When Pr2NdSi4 (Immm) is calculated with r²SCAN, the width of the hyperbolic range of photon energy is 0.00 eV, the chroma C* is 6, the lightness L* is 76, the redness a* is -1, the yellowness b* is 6 and the least plasma energy over polarisations is 2.15 eV.
We ran r²SCAN0 on monoclinic Al<sub>6</sub>MgO<sub>10</sub> (Cm) and found that its net magnetic moment is 0.00 μB per atom.
When tetragonal BeZnTe<sub>2</sub> (I-42d) (temperature: 300) is calculated with Boltzmann equation in PBEsol, the mean lattice thermal conductivity at 300 K by the Boltzmann equation in PBEsol is 16.93 W/(m K), the lattice thermal conductivity in its worst direction at 300 K by the Boltzmann equation in PBEsol is 16.03 W/(m K), the ratio of the best direction's lattice thermal conductivity to the worst's at 300 K by the Boltzmann equation in PBEsol is 1.08, the mean width of the phonons, as a share of their frequency, at 300 K by the Boltzmann equation in PBEsol is 0.54 % and the share of the lattice thermal conductivity that is tunnelling between modes at 300 K by the Boltzmann equation in PBEsol is 0.82 %.
As measured, Y2O3 (C2/m) has a density of 5.41 g/cm³ (monoclinic, theoretical (X-ray) density). As measured, Y2O3 (Ia-3) has a cohesive energy of 7.21 eV per atom (with the zero-point motion left in, extrapolated to 0 K, from enthalpies of formation and atomisation). We ran r²SCAN on monoclinic Y2O3 (C2/m) and found that its density is 5.45 g/cm³, its energy above competing phases is 34 meV/atom and its cohesive energy is 7.19 eV/atom.
When PrBi<sub>3</sub>Se<sub>6</sub> (P2<sub>1</sub>/m) is calculated with HSE06 (remark: 4f levels left out), the calculated band gap is 1.52 eV.
When orthorhombic HoBr<sub>2</sub>F (Cmcm) is calculated with HSE06 (remark: 4f levels left out), the calculated band gap is 5.48 eV.
We ran r²SCAN on monoclinic Zn<sub>2</sub>CdS<sub>3</sub> (Cc) and found that its lattice thermal conductivity along a at 300 K by the Boltzmann equation in r2SCAN is 11.25 W/(m K), its lattice thermal conductivity along b at 300 K by the Boltzmann equation in r2SCAN is 9.96 W/(m K), its lattice thermal conductivity along c at 300 K by the Boltzmann equation in r2SCAN is 10.86 W/(m K), its free path beyond which half of the heat is carried at 300 K by the Boltzmann equation in r2SCAN is 233.5 nm, its mean lattice thermal conductivity with one isotope of each element at 300 K by the Boltzmann equation in r2SCAN is 10.98 W/(m K) and its share of the heat-carrying phonons' scattering that is by four-phonon collisions at 300 K by the Boltzmann equation in r2SCAN is 16.5 %.
When monoclinic Ni<sub>3</sub>Sb<sub>2</sub>Te<sub>2</sub> (Cm) is calculated with r²SCAN, the resistivity at 300 K is 21.7 μΩ cm.